Calculated properties

At the PBEsol level, BiSb (R3m) shows an E_form of -0.01 eV/atom.
According to SevenNet-0 (machine-learned potential), Co₃Rh₃WTa (P4̄m2) has a stiffness matrix element C44 of 73.52 GPa, an isotropic Poisson ratio (VRH) of 0.384, an isotropic aggregate V_P of 4.700 km/s, a S-wave velocity of the polycrystalline material of 2.042 km/s and an elastic-constant Debye temperature T_D of 288.7 K.
At the r²SCAN level, ordered ZnS₀.₅Se₀.₅ (Pmn2₁) shows a static dielectric constant κ of 8.9.
In the lab, Fe (Im-3m) shows a shear modulus of 81.6 GPa (293 K), a Young's modulus of 200 GPa (bcc, 298 K) and a C11 of 237 GPa (bcc, 250 K). At the LDA level, bcc Fe (Im3̄m) shows a density of states within about 0.2 eV of the Fermi energy of 1.024 states/eV per atom, an average electron speed at the Fermi level of 4.186 10⁵ m/s, a spin polarisation near the Fermi level of 33.03 %, a Voigt–Reuss–Hill shear modulus of 116.7 GPa, a VRH Young's modulus of 303.7 GPa and a stiffness matrix element C11 of 361.6 GPa.
According to PBEsol, Ga₂NP (Pm) (biaxially strained by -1% in the (100) plane) has a distance from nitrogen to the furthest atom in its first coordination sphere of 2.186 Å and an ε_zz (z normal to the (100) plane) of 0.835 %.
At the LDA level, AlB2N3 (Fmm2) shows a calculated band gap E_g of 2.74 eV.
At the PBE level, Cs₂O₆BrCl (Cm) shows an atomic volume of 20.2 Å³ per atom.
According to SevenNet-0 (machine-learned potential), TiZr₂HfO₈ (Pmm2) has an atomic volume of 11.2 Å³ per atom.
According to PBE+D3(BJ), PbYPI₂ (P6̄m2) (remark: doubtful) has a direction-averaged optical dielectric constant of 7.067 and a polarization-averaged long-wavelength refractive index of 2.658.
When AgO (C2/c) is measured, the volume is 13.31 Å³/atom (diffraction). According to MACE-MPA-0 (machine-learned potential), AgO (P4₂/mmc) has an atomic volume of 14.9 Å³ per atom.
According to PBE, AlInSc₂N₄ (R3̄m) has an electron effective mass m* of 0.51 m_0.
According to PET-MAD-S 1.6 (machine-learned potential), matlockite-type BaFI (P4/nmm) (uniaxially strained by -2.25% along [110]) (remark: doubtful: it relaxed to a cell whose proportions differ from the given one's by over 8%) has a ΔE vs. the undeformed cell of 1.820 meV atom⁻¹ and a σ (uniaxial, tension positive) of -0.880 GPa.
At the r²SCAN level, SrPbTi2O6 (Fm-3m) (remark: doubtful: it includes the strain energy of another functional's geometry) shows an E_form of -3.03 eV/atom.
According to PET-OMat-S (machine-learned potential), ScAlN2 (R-3m) (-1% biaxial strain in the (11-20) plane) has an atomic volume of 9.8 Å³ per atom.
According to PBEsol, NbRuO₄ (Cmmm) has a density of states within about 0.2 eV of the Fermi energy of 0.600 states/eV per atom, a spin polarisation near the Fermi level of -42.34 % and a highest spin magnetic moment among all atomic sites of 0.575 μB.
According to PBE+D3, CdPbO₂ (Pmma) (remark: doubtful: it includes the strain energy of another functional's geometry) has an E_form of -0.97 eV/atom.
At the PBE level, BaCrSb2 (I4/mmm) shows an atomic volume of 30.3 Å³ per atom.
At the PBE+D3(BJ) level, SnAl₂MgO₆ (P3̄m1) (biaxially strained by -3% in the (0001) plane) (remark: doubtful) shows a calculated smallest direct gap of 0.210 eV.
According to mBJ, SnZrO₄ (C2) (at the lattice parameters of GeSnO₄) has an electron effective mass m* of 1.01 m_0.
When ReBaH9 (P63/mmc) is measured, the highest zone-centre phonon is 1991 cm⁻¹ (powder, Raman spectroscopy). According to PBE, ReBaH₉ (P6₃/mmc) (remark: without LO-TO splitting) has a highest optical phonon frequency at Γ of 2077 cm-1.
According to PBE, a 2D slab of Zr₂HfSe₆ has an E_vac − E_CBM of 5.18 eV.
In the lab, Sb2Se2Te (R3m) shows a volume of 28.79 Å³/atom (diffraction). At the PBE+D3(BJ) level, Sb2Se2Te (R3m) shows an atomic volume of 27.9 Å³ per atom.
According to PBE, Sc₂InBN₄ (I4̄m2) has a density of 5.033 g/cm³, a mean NN distance of 1.861 Å, a length of lattice vector a of 4.737 Å, a c of 7.985 Å and a B-site bond length averaged over the 6 nearest neighbours of 2.089 Å.
At the LDA level, Sc₂CdS₄ (Fd3̄m) shows an electron effective mass m* of 0.21 m_0.
According to LDA, MoWTi₂Si₄ (Pm) has an E_form of -0.53 eV/atom.
At the PET-MAD-S 1.6 (machine-learned potential) level, RuSi (P2₁3) (at the lattice parameters of CoSi) shows a Voigt–Reuss–Hill shear modulus of 189.2 GPa, a VRH Young's modulus of 500.2 GPa, a stiffness matrix element C11 of 713.6 GPa, a stiffness matrix element C12 of 344.9 GPa, a stiffness matrix element C44 of 192.5 GPa and an isotropic Poisson ratio (VRH) of 0.322.
According to PBE, SnHfSi₂O₈ (I4̄m2) has a directionally averaged hole effective mass (harmonic mean) of 2.268 m_0.
According to PET-OMat-S (machine-learned potential), La2NiO4 (Fmmm) (+2.4% biaxial strain in the (110) plane) has a ΔE vs. the undeformed cell of 10.79 meV atom⁻¹ and an average in-plane stress (σ_xx + σ_yy)/2 (tensile > 0) of 5.082 GPa.
Experimentally, Mo2Hf (Fd-3m) has a = 7.562 Å (MgCu2 type). Experimentally, Mo2Hf (phase not stated) has a density of 11.5 g/cm³ (approximate). According to PBE, C15 Mo₂Hf has a density of 11.34 g/cm³, a mean NN distance of 2.831 Å, a length of lattice vector a of 7.571 Å and a Mo-site bond length averaged over the 6 nearest neighbours of 2.677 Å.
At the PBE+D3(BJ) level, PtZrS₂Se₂ (C2/m) shows a density of 6.707 g/cm³, a mean NN distance of 2.493 Å, a length of lattice vector a of 12.29 Å, a cell length b of 3.682 Å, a c of 5.944 Å and an interaxial angle β in the conventional cell of 110.7 degrees.
According to PBE+D3(BJ), ordered InSe₀.₇₅S₀.₂₅ (R3m) (at 1 GPa) (remark: doubtful: the gap is so narrow that the bands may be inverted) has an electron effective mass m* of 0.06 m_0.
At the PBEsol level, ordered Si₀.₅Ge₀.₃₇₅Sn₀.₁₂₅ (Pmm2) (remark: doubtful: it includes the strain energy of another functional's geometry) shows an E_form of 0.06 eV/atom.